Task: estimate the DFT-PBEsol result for Mg2CaBN3 [P63/mmc].
Answer: volume 14.2 Å³ per atom

Q: What does r²SCAN+SOC give for orthorhombic In$_3$GaP$_2$Sb$_2$ [Amm2, No. 38]?
A: The volume is 28.7 Å³ per atom.

In the lab, Sb (Pm-3m) shows a volume of 31.55 Å³/atom (diffraction).
Task: estimate the DFT-PBEsol result for cubic elemental antimony [Pm-3m, No. 221].
Answer: volume 28.8 Å³ per atom

Task: estimate the DFT-PBEsol result for orthorhombic MoW$_5$Nb [Fmm2, No. 42] (under biaxial strain of -1% in the (010) plane).
Answer: volume 15.7 Å³ per atom

Task: estimate the PET-OMAD-S+D3(BJ) (machine-learned potential) result for In3Ga3NP4As [P1] (+1.5% biaxial strain in the (010) plane).
Answer: volume 21.0 Å³ per atom

Q: What does MACE-MPA-0 (machine-learned potential) give for tetragonal InCuSr$_2$O$_3$S [P4/nmm, No. 129]?
A: The volume is 16.8 Å³ per atom.

Q: What does PET-OMat-S (machine-learned potential) give for Mg2Sc3MnS8 [R-3m] (at 2 GPa)?
A: The volume is 20.7 Å³ per atom.

Task: estimate the optB88-vdW result for SnTe2 [P63mc] (remark: doubtful: it relaxed to a cell whose proportions differ from the given one's by over 8%).
Answer: volume 32.9 Å³ per atom

Q: What does MACE-MPA-0 (machine-learned potential) give for tetragonal Au$_2$LaGeSb [P4/nmm, No. 129]?
A: The volume is 23.7 Å³ per atom.

Task: estimate the r²SCAN+rVV10 result for Pb3CdSe4 [Amm2] (at 3 GPa).
Answer: volume 25.7 Å³ per atom

Measurements on PuSb (Fm-3m) find a volume of 30.15 Å³/atom (diffraction).
Task: estimate the DFT (LDA) result for PuSb [Pm-3m].
Answer: volume 24.3 Å³ per atom

Task: estimate the DFT-r2SCAN result for MoNbAs3 [C2/m].
Answer: volume 18.5 Å³ per atom